Computed values

In the lab, BiOCl (P4/nmm) shows a band gap of 3.36 eV (tetragonal matlockite, powder, UV-vis diffuse reflectance). HSE06+D3 gives matlockite-type bismuth chloride oxide a computed band gap of 3.61 eV.
r²SCAN+rVV10 gives Ag$_2$ZnHfTe$_4$ (space group P$\bar{4}$2m, tetragonal) a computed band gap of 1.75 eV.
GW (G0W0@r²SCAN) predicts that RbBF$_4$ (rubidium tetrafluoroborate) (space group R3m, rhombohedral) (start: r²SCAN) has a computed band gap of 13.27 eV.
In experiments on Na3PS4 (P-421c), the band gap is 4.05 eV (powder, UV-vis diffuse reflectance). HSE predicts that α-sodium thiophosphate has a computed band gap of 3.37 eV.
GGA-PBE gives H-LaBO3 (space group P21/m) a computed band gap of 4.05 eV.
HSE gives LiZrRhSn (space group F$\bar{4}$3m, cubic) a computed band gap of 1.76 eV.
Experiment gives Pr2O3 (P-3m1) a band gap of 3.8 eV (hexagonal). HSE predicts that hexagonal praseodymium sesquioxide (remark: 4f levels left out) has a computed band gap of 5.24 eV.
r²SCAN predicts that Li$_5$Mn$_3$N$_4$ (space group P$\bar{4}$2m, tetragonal) has a computed band gap of 0.00 eV.
r²SCANh predicts that HfZr$_2$O$_6$ (space group Immm, orthorhombic) has a computed band gap of 4.85 eV.
HSE gives AlGeSe (space group P$\bar{3}$m1, trigonal) a computed band gap of 1.14 eV.
r²SCAN predicts that TiVCo$_4$Si$_2$ (space group P4/mmm, tetragonal) has a computed band gap of 0.00 eV.
When Zn2GeO4 (R-3) is measured, the band gap is 4.9 eV (300 K). GGA-PBE gives cubic spinel zinc germanate a computed band gap of 1.30 eV.